Simulation summary

When In3GaAs4 [Pmm2] is calculated with SevenNet-0 (machine-learned potential), the volume is 28 Å³ per atom. We ran DFT (PBE) on Ga₂Cr₃Mo₃ [R32] and found that its volume is 14 Å³ per atom. When Heusler ZnNi₂Ge (at a pressure of 6 GPa) is calculated with DFT (PBE), the volume is 12 Å³ per atom. We ran DFT (PBE) on CsTlBr3 [Pm-3m] and found that its volume is 41 Å³ per atom. We ran PET-OMat-S (machine-learned potential) on hexagonal close-packed silver and found that its volume is 18 Å³ per atom. Experiment gives Ag (P63/mmc) a volume of 17.81 Å³/atom (diffraction). When L10 NiFe [P4/mmm] (+0.5% biaxial strain in the (001) plane) is calculated with DFT (PBE), the volume is 11 Å³ per atom. Measurements on unstrained NiFe (P4/mmm) find a volume of 11.49 Å³/atom (diffraction). When Pb4GeSeTe4 [R3m] is calculated with PW91, the volume is 33 Å³ per atom. We ran DFT (r2SCAN) on Pb3HgNbP4 [P-43m] (at 8 GPa) and found that its volume is 26 Å³ per atom. When Ca2TiSnO6 [P4mm] is calculated with DFT (PBEsol), the volume is 12 Å³ per atom. When vacancy-ordered double perovskite Cs2WCl6 [Fm-3m] is calculated with DFT (PBE), the volume is 30 Å³ per atom. Measurements on it find a volume of 29.87 Å³/atom (293 K, diffraction). When samarium monosulfide (SmS) [Fm3̄m] (ε_[110] = +2%, uniaxial) is calculated with PET-OMat-S (machine-learned potential), the volume is 23 Å³ per atom. Experiment gives unstrained SmS (Fm-3m) a volume of 23.15 Å³/atom (diffraction). We ran optB88-vdW on SnSi₃O₈ [P4̄m2] (at a pressure of 6 GPa) and found that its volume is 19 Å³ per atom.